Simulation summary

Q: What does DFT-PBE give for Cd2SiGeO6 (R-3)?
A: The ΔE_f is -1.58 eV per atom.

Task: estimate the r²SCAN+D3(BJ) result for Hf2S2SeTe (P3m1).
Answer: ΔE_f -1.57 eV per atom

Q: What does DFT-PBE give for HfSn3Se3S5 (Cm) (remark: doubtful: it includes the strain energy of another functional's geometry)?
A: The ΔE_f is -0.57 eV per atom.

Task: estimate the DFT-r2SCAN result for TaWMoSi6 (Fmm2).
Answer: ΔE_f -0.37 eV per atom

Q: What does r²SCAN+D3(BJ) give for an ultrathin sheet of NbWS2Se2 (Cm) (1L nanosheet)?
A: The ΔE_f is -0.86 eV per atom.

Task: estimate the DFT (LDA) result for an ultrathin sheet of MnBiInTe4 (R3m) (1L nanosheet) (remark: doubtful: it includes the strain energy of another functional's geometry).
Answer: ΔE_f -0.11 eV per atom

Q: What does DFT-PBEsol give for C14 Laves phase CaLi2 (P63/mmc)?
A: The ΔE_f is -0.02 eV per atom.
As measured, it has a formation enthalpy of -8.701 kJ/mol, or -0.03006 eV/atom (solution calorimetry in liquid Sn).

Q: What does PET-OMat-S (machine-learned potential) give for a sheet of FeI2 (P-3m1) (1 layer) (remark: not the ground state; doubtful: it includes the strain energy of another functional's geometry)?
A: The ΔE_f is -0.22 eV per atom.

Q: What does DFT (LDA) give for AgSb2AlSe5 (P3m1) (remark: doubtful: it includes the strain energy of another functional's geometry)?
A: The ΔE_f is -0.32 eV per atom.

Task: estimate the DFT-r2SCAN result for LiSbO3 (R-3).
Answer: ΔE_f -1.82 eV per atom

Q: What does DFT (LDA) give for CuAlHfTiO6 (R3)?
A: The ΔE_f is -3.04 eV per atom.

Q: What does DFT (LDA) give for TiNbC2 (R-3m) (remark: doubtful: it includes the strain energy of another functional's geometry)?
A: The ΔE_f is -0.85 eV per atom.